Computed values

[r2SCAN] SrAu2O4 (I4_1/a), (121) facet (remark: may be polar): surface energy = 1.35 J/m²
[optB88-vdW] AgVOF4 (P2_1/c): density = 4.49 g/cm³, energy above competing phases = -66 meV/atom
[r2SCAN] CdTe (P6_3mc), (21-30) facet: surface energy = 0.32 J/m²
[r2SCAN] MgPd3Sn (C2/c), (001) surface: surface energy = 1.09 J/m²
[Boltzmann equation in r2SCAN+U] CrP2O7 (P2_1/c), temperature: 300: mean width of the phonons, as a share of their frequency, at 300 K by the Boltzmann equation in r2SCAN+U = 1.84 %, share of the lattice thermal conductivity that is tunnelling between modes at 300 K by the Boltzmann equation in r2SCAN+U = 13.05 %
[r2SCAN] ErFe6Ga6 (Immm) (remark: 4f moments left out): largest atomic moment = 2.44 μB, magnetisation = 0.83 T, size of the spin polarisation at Fermi level = 50 %, lead of parallel spins over the best other order = 7 meV per magnetic atom [experimental value: ErFe6Ga6 (alloy, I4/mmm): ordered moment 8.5 μB (for Er, 2 K, neutron diffraction)]
[r2SCAN+U] SrV3O7 (Pmmn) (remark: the crystal is unstable): energy given off in reacting with ice = 0.98 eV per molecule
[Boltzmann equation in r2SCAN+rVV10] RbK2Au3P2 (R-3m): share of the lattice thermal conductivity that is tunnelling between modes at 300 K by the Boltzmann equation in r2SCAN = 10.11 %, ratio of the best direction's lattice thermal conductivity to the worst's at 300 K by the Boltzmann equation in r2SCAN = 1.03, lattice thermal conductivity in its worst direction at 300 K by the Boltzmann equation in r2SCAN = 0.76 W/(m K), mean width of the phonons, as a share of their frequency, at 300 K by the Boltzmann equation in r2SCAN = 3.74 %, mean lattice thermal conductivity at 300 K by the Boltzmann equation in r2SCAN = 0.77 W/(m K)
[derived from AMSET without the carriers' screening of phonons (r2SCAN's bands fitted to HSE06's, with spin-orbit coupling), and from the phonons' Boltzmann equation (r2SCAN+rVV10)] CsNaTe (P4/nmm): peak figure of merit with holes at 600 K for the lattice scaled from 300 K = 0.089
[r2SCAN] V7Zn (R-3m): energy of formation = 0.00 eV per atom
[r2SCAN] YNi2Ga5 (Immm), (100) surface, no spin: surface energy = 1.28 J/m²
[PBEsol, with HSE06's band energies] CdSiP2 (I-42d): weighted hole mobility, the mobility times the density-of-states mass to the power 3/2 = 86 cm²/(V s), hole mobility in the basal plane, where the crystal is tetragonal, trigonal or hexagonal = 240 cm²/(V s)
[r2SCAN] AgIn2AsS2 (I-4m2): density = 5.09 g/cm³, energy above competing phases = 33 meV/atom, cohesive energy = 3.22 eV/atom
[PBEsol] ordered Zr0.25Ti0.75N (Cmmm): density = 6.06 g/cm³, energy above competing phases = 49 meV/atom, states at Fermi level = 0.41 per eV per atom
[r2SCAN+U with the gap of HSE06, with independent particles] Fe21O23 (P1): film's extinction coefficient k at 365 nm = 0.26, film's refractive index n at 365 nm = 2.57
[G0W0 from r2SCAN, with spin-orbit coupling where it matters, at 300 K] Ag2HgSiTeS3 (Cm): density-of-states mass of the electrons by G0W0 = 0.20 mₑ
[r2SCAN] ordered HgGe0.5Si0.5P2 (I-4): density = 5.97 g/cm³, energy above competing phases = 4 meV/atom, cohesive energy = 2.94 eV/atom
[r2SCAN] TlP (F-43m): bulk modulus = 54 GPa
[r2SCAN+rVV10] La3ZrSb5 (P6_3/mcm): volume = 28.5 Å³ per atom
[HSE06] AlN (Fm-3m): highest vibration at Γ, without the longitudinal shift, in HSE06 = 473 cm⁻¹, strength of the strongest infrared line in HSE06 = 2816 km/mol per formula unit, strength per volume of all the infrared lines in HSE06 = 172.05 km/mol per Å³, share of the strongest infrared line in the strength of all, in HSE06 = 100 %, frequency of the strongest infrared line in HSE06 = 473 cm⁻¹ [experimental value: AlN (F-43m): highest zone-centre phonon 646 cm⁻¹ (film, infrared spectroscopic ellipsometry)]
[r2SCAN+rVV10] TaNbSe3 (P2_1/m): plasma frequency along a = 1.67 eV, plasma frequency along b = 2.51 eV, plasma frequency along c = 1.48 eV, highest plasma frequency of any direction = 2.51 eV
[HSE06 with independent particles, at long wavelengths] rutile (TiO2), wavelength: 589: long-wave refractive index by independent particles on HSE06's bands = 2.34, long-wave birefringence by independent particles on HSE06's bands = 0.179 [experimental value: refractive index 2.9 (rutile, larger of the two principal indices), size of the birefringence 0.279 (rutile, single crystal, at 650 nm)]
[r2SCAN] W2AlB2 (Cmmm): energy of formation = -0.30 eV per atom
[PBEsol] ZnBe3Se4 (P-43m), temperature: 300: lattice thermal conductivity along c at 300 K by the Boltzmann equation in PBEsol = 29.21 W/(m K)
[r2SCAN+U] PbCo2(HPO3)3 (R3m): shear modulus = 33 GPa, Young's modulus = 88 GPa
[r2SCAN] GdFe2Ge2 (I4/mmm), (103) facet: surface energy = 1.24 J/m²
[r2SCAN+DMFT at 600 K with a fixed double counting, paramagnetic, with an assumed rate for phonons] FeGa (R-3m): paramagnet's resistivity at 600 K by DMFT = 191 μΩ cm, paramagnet's Seebeck coefficient at 600 K by DMFT = -6 μV/K
[r2SCAN] CuPt-ordered GaAs0.5P0.5: lattice thermal conductivity in its best direction at 300 K by the Boltzmann equation in r2SCAN = 43.32 W/(m K), rise in the lattice thermal conductivity in r2SCAN at 300 K with one isotope of each element = 2.9 %
[r2SCAN] Mn5C2 (C2/c): net moment = 0.18 μB per atom
[r2SCAN] Bi2Si3O9 (P6_3/m): electronic permittivity by r2SCAN = 3.39
[Eliashberg theory (on r2SCAN's linear response, with PBEsol's spin-orbit correction)] InSnO2 (R-3m): Sommerfeld coefficient γ in r2SCAN, with any correction for spin-orbit coupling = 1.81 mJ/(mol K²), superconducting temperature by anisotropic Eliashberg theory in r2SCAN, with any correction for spin-orbit coupling = 2.4 K, electron-phonon coupling λ = 0.59, superconducting temperature by isotropic Eliashberg theory = 1.6 K, spread of the superconducting gap over the Fermi surface in r2SCAN, with any correction for spin-orbit coupling = 124 %, London penetration depth without defects in r2SCAN, with any correction for spin-orbit coupling = 44 nm
[optB86b-vdW] Sn2Te3 (P-3m1): computed band gap = 0.00 eV